Compound & Symmetry & Functional & Result & expt. \\
\hline
Na2SiTe4 & P-1 & r²SCAN+rVV10 & D_calc 4.05 g/cm^3; cohesive energy of the solid 2.97 eV atom⁻¹ & - \\
K2TaSbO6 & Fm-3m & DFT-HSE06 & calculated E_gap 4.44 eV & - \\
CsCuF4 & I4/mcm & DFT-r2SCAN & ΔE_f -2.14 eV atom⁻¹ & - \\
Rh2CoSn & I4/mmm & DFT-r2SCAN & total magnetic moment per atom 0.69 μ_B/atom & saturation moment per atom 0.61 μB \\